Calculated properties

Formula	Symmetry	Case	Method	Result	expt.
BN	F-43m	-	r2SCAN meta-GGA	theoretical E_g^dir 9.59 eV	BN (hexagonal layered, P63/mmc): smallest direct gap 6.36 eV (film, 300 K, photocurrent excitation spectroscopy)
AlV4S8	F-43m	-	DFT (PBE)	magnetic moment 0.38 μ_B/atom	-
K3CdB5O10	P21/c	on the r2SCAN structure	r2SCAN with spin-orbit coupling	theoretical bandgap 4.50 eV	-
Ba2TbNbO6	I4/m, no. 87	-	PBE0	formation energy per atom -3.23 eV/atom	-
CdSb	Pbca, no. 61	-	PBE0	formation energy per atom -0.12 eV/atom	formation enthalpy -14.4 kJ/mol (298 K)
BaV2O5(SeO3)	Pnma, no. 62	based on the r2SCAN crystal structure	HSE06 with spin-orbit coupling	theoretical E_g^dir 3.32 eV	band gap 2.13 eV (powder, UV-vis diffuse reflectance)
antifluorite Be2B	Fm-3m	-	DFT (PBE)	bulk modulus B 147 GPa	bulk modulus 124 GPa (298 K, adiabatic)
L12 YPt3	Pm-3m, no. 221	-	BEEF-vdW	V/N 17.9 Å³/atom	volume 16.93 Å³/atom (diffraction)